{"formula": "GaAl2N3", "sg": "I4/mmm", "xc": "CHGNet 0.3.0 (machine-learned potential)", "atomic volume [Å³/atom]": 8.9}
{"formula": "breithauptite (NiSb)", "sg": "P63/mmc", "xc": "MACE-MPA-0 (machine-learned potential)", "atomic volume [Å³/atom]": 17.7, "experiment": "volume 17.22 Å³/atom (diffraction)"}
{"formula": "IrCuAl2", "sg": "P4/mmm", "xc": "DFT-PBE", "ΔH_f [eV/atom]": -0.57}
{"formula": "cubic GaP", "case": "under an applied pressure of 0.5 GPa", "xc": "DFT-PBEsol", "Tr(κ_L)/3 at room temperature [W/(m K)]": 105.9, "average lattice thermal conductivity of the isotopically pure crystal at room temperature [W/(m K)]": 119.1, "experiment": "GaP (F-43m) at ambient pressure: thermal conductivity 110 W/(m K) (300 K)"}